At the PBEsol level, rhombohedral ordered Zn₀.₅Cd₀.₅Ga₀.₅Al₁.₅O₄ in R3m (+0.75% equibiaxial strain in (0001)) shows a calculated min. direct gap of 2.815 eV.

According to LDA (VWN), a 2D slab of SnSe₂ has a calculated min. direct gap of 1.026 eV.

At the PBEsol level, monoclinic GaPN₂O in Cm shows a calculated min. direct gap of 3.796 eV.

At the PBEsol level, cubic WO₃ in Pm-3m shows a calculated min. direct gap of 1.616 eV. Experiment gives WO3 (P21/c) a smallest direct gap of 3.5 eV (direct optical gap, photoelectrochemical).

At the HSE06@PBE level, monoclinic BaPbZr₂O₆ in Cm shows a calculated min. direct gap of 5.379 eV.

At the PBEsol level, trigonal Tl₂As₂SnS₆ in P-3 (+2.4% equibiaxial strain in (0001)) shows a calculated min. direct gap of 0.788 eV. Experimentally, unstrained Tl2As2SnS6 (P-3) has a band gap of 1.68 eV (powder, diffuse reflectance).

According to rev-vdW-DF2, WMo3Te8 in Pmm2 (+3% shear strain between [010] and [001]) has a calculated min. direct gap of 0.819 eV.

At the HSE06@PBE level, GeAs2-type SiP₂ shows a calculated min. direct gap of 1.834 eV. Experimentally, SiP2 (Pbam) has an optical gap of 1.89 eV (300 K, optical absorption).